First-principles data

optB88-vdW run on LiI (space group Fm-3m) (remark: without LO-TO splitting) finished: ω_max(Γ) = 136 1/cm [measured: LiI (Fm-3m): highest zone-centre phonon 144 cm⁻¹ (film, far-infrared transmission)]